formula & space group & case & method & remark & result & measured \\
\hline
orthorhombic Dy4GaSbS9 & Aea2, No. 41 & - & B3LYP & - & a 13.657 Å; unit-cell parameter b 14.158 Å; c lattice constant 14.427 Å & a = 13.476, b = 13.81, c = 14.011 Å (293 K, diffraction, on the paper's own axes) \\
hübnerite (MnWO4) & - & - & LAK & - & volume 11.7 A^3/atom & volume = 11.53 Å³/atom (diffraction) \\
cubic CeIn3 & Pm-3m, No. 221 & - & r²SCAN & - & volume 25.9 A^3/atom & volume = 25.80 Å³/atom (diffraction) \\
rhombohedral CsIO3 & R3m, No. 160 & at the r²SCAN equilibrium geometry & CAM-B3LYP & - & calculated smallest direct band-gap energy Eg,dir 7.26 eV & band gap = 4.2 eV (powder) \\
CrB-type ScSi & Cmcm & - & MACE-MPA-0 (a learned potential that was trained on PBE), at its own relaxed structure and not DFT's & - & formation enthalpy -0.83 eV/atom & - \\
chalcopyrite AgGaSe2 & - & - & HSEsol & - & volume 24.1 A^3/atom & volume = 24.42 Å³/atom (diffraction) \\
demicheleite-(Cl) (BiSCl) & Pnma, No. 62 & - & PBE0 & it relaxed far from the starting structure & volume 28.7 A^3/atom & volume = 25.79 Å³/atom (diffraction) \\
monoclinic YCl3 & C2/m, No. 12 & - & r²SCAN & - & crystal cohesive energy 4.61 eV/atom & cohesive energy = 4.64 eV per atom (heats of formation) \\